At the LDA level, ditungsten trinitride (W2N3) (P63/mmc) (3 GPa) shows a near-Fermi-level density of states (DOS, window half-width ≈ 0.2 eV) of 0.419 states/eV per atom.
According to PBEsol, monoclinic Pt3Si (biaxially strained by -3% in the (100) plane, cell otherwise fixed) has a near-Fermi-level density of states (DOS, window half-width ≈ 0.2 eV) of 0.211 states/eV per atom, an E_strain of 49.86 meV per atom and an average of the two in-plane principal stresses (tension taken as positive) of -19.85 GPa.
According to CHGNet 0.3.0 (machine-learned potential), CaCoNi3O8 (R-3m) has a C44 of 4.23 GPa, a Hill-averaged Poisson ratio of 0.394, a polycrystalline P-wave velocity of 4.475 km/s, a polycrystalline shear wave velocity of 1.871 km/s and an elastic-constant Debye temperature TD of 277.7 K.
According to r2SCAN, Ga2HgZnBa (Imm2) has a calculated density of 7.641 g/cm3, an average nearest-neighbor distance of 2.829 Å, a lattice parameter along the a axis of 4.577 Å, a cell parameter along the b axis of 4.652 Å, a unit-cell parameter c of 11.08 Å and a mean bond length between the Hg site and its 4 nearest neighbours of 2.736 Å.
At the r2SCAN level, In3Au4Sb (I4/mmm) shows a volume per atom of 23.0 Å³ per atom.
According to PET-OMat-S (machine-learned potential), Os2Ba2O7 (Fd-3m) has a bulk modulus B0 of 160 GPa.
At the PBEsol level, Sc3Ir2Cd3 (P-62m) shows a bulk modulus B0 of 109 GPa.
Measurements on unstrained NbC0.5 (alloy, orthorhombic) find a band gap of 0 eV (a metal, no gap). According to PBEsol, beta-niobium hemicarbide (P-31m) (under uniaxial strain of -3% in the [11-20] direction) has a calculated energy band gap of 0.00 eV.
According to rVV10, SnCu5Mg (P4/mmm) (constrained to the MgPt5Sn lattice) has a near-Fermi-level density of states (DOS, window half-width ≈ 0.2 eV) of 0.384 states/eV per atom.
Experimentally, PbSnO3 (Fd-3m) has a band gap of 2.8 eV (powder, UV-vis diffuse reflectance). At the TM level, PbSnO3 (R-3) shows a calculated direct band gap of 3.253 eV.
According to PET-OMAD-S (machine-learned potential), Al3MgZn4Rh4Ir4 (P-42m) has a bulk modulus B0 of 197 GPa.
At the PBEsol level, PdLa2As2 (P63/mmc) (1 GPa) shows a R at 589 nm of 38.40 %, an index of refraction at 589 nm of 3.466, an imaginary part of the refractive index at 589 nm of 1.601, an index of refraction at 193 nm of 1.727 and an imaginary part of the refractive index at 193 nm of 2.302.